Calculated properties

- TaNbSe8 (P422): r²SCAN+D3(BJ)-ATM (remark: doubtful: it includes the strain energy of another functional's geometry) formation energy -0.59 eV/atom
- GdYBr6 (C2), 2D sheet, 1L: SevenNet-0 (machine-learned potential) (remark: doubtful: it includes the strain energy of another functional's geometry) formation energy -2.05 eV/atom
- SnSi2Ge3N8 (Pm): revPBE (remark: doubtful: it includes the strain energy of another functional's geometry) formation energy -0.03 eV/atom
- TiNbGe4 (F222): SevenNet-0 (machine-learned potential) formation energy -0.43 eV/atom
- ordered PdGe0.5Si0.5 (Pm): DFT (r2SCAN) (remark: doubtful: it includes the strain energy of another functional's geometry) formation energy -0.46 eV/atom
- ordered In0.875Al0.125N (P-42m): DFT-PBEsol (remark: doubtful: it includes the strain energy of another functional's geometry) formation energy -0.20 eV/atom
- ordered AlSb0.5As0.5 (Pmc21): DFT-PBE formation energy -0.30 eV/atom
- PbHgS2 (R3m): rev-vdW-DF2 formation energy -0.32 eV/atom
- InAl2GaAs3Sb (Cm): MACE-MPA-0 (machine-learned potential) formation energy -0.30 eV/atom
- Ti2CN (R-3m): DFT (r2SCAN) (remark: doubtful: it includes the strain energy of another functional's geometry) formation energy -1.53 eV/atom
- hexagonal Pd2Si: MACE-MPA-0 (machine-learned potential) formation energy -0.69 eV/atom; vs experiment: formation enthalpy = -240 kJ/mol, or -0.828 eV/atom (298 K)
- Ni2In3 (P-3m1): DFT (LDA) formation energy -0.24 eV/atom; vs experiment: formation enthalpy = -103.6 kJ/mol, or -0.2147 eV/atom (298.15 K, experimental value quoted from Schmid)
- La3SiI5 (P-1): DFT (LDA) (remark: doubtful: it includes the strain energy of another functional's geometry) formation energy -1.53 eV/atom
- Re3MoO12 (P4/mmm): DFT (r2SCAN) (remark: doubtful: it includes the strain energy of another functional's geometry) formation energy -1.77 eV/atom
- moganite (SiO2) (C2/c): DFT-PBEsol formation energy -2.88 eV/atom; vs experiment: SiO2 (phase not stated): formation enthalpy = -910.7 kJ/mol (298 K)
- ScTi3N4 (Cmmm): DFT (LDA) (remark: doubtful: it includes the strain energy of another functional's geometry) formation energy -2.19 eV/atom
- SnPtS4, 2D sheet: DFT-PBEsol formation energy -0.45 eV/atom
- BaSr7Zn4S12 (Pm): PET-MAD-S 1.6+D3(BJ) (machine-learned potential) formation energy -2.05 eV/atom
- ordered In0.75Ga0.25Sb (P-43m): rev-vdW-DF2 formation energy -0.07 eV/atom
- K2WBr6 (Fm-3m): DFT-PBEsol (remark: doubtful: it includes the strain energy of another functional's geometry) formation energy -1.13 eV/atom; vs experiment: K2WBr6 (phase not stated): formation enthalpy = -1085 kJ/mol (single crystal, 298 K)
- ordered WSe1.5Te0.5 (Pmn21): PET-OMat-S+D3(BJ) (machine-learned potential) formation energy -0.42 eV/atom
- AlIn2GaO6 (R3): DFT-PBEsol formation energy -2.01 eV/atom
- NbW3S3Se4Te (Cm): MACE-MPA-0 (machine-learned potential) (remark: doubtful: it includes the strain energy of another functional's geometry) formation energy -0.64 eV/atom
- Ta3SeS3 (Cm): DFT (r2SCAN) (remark: doubtful: it includes the strain energy of another functional's geometry) formation energy -1.01 eV/atom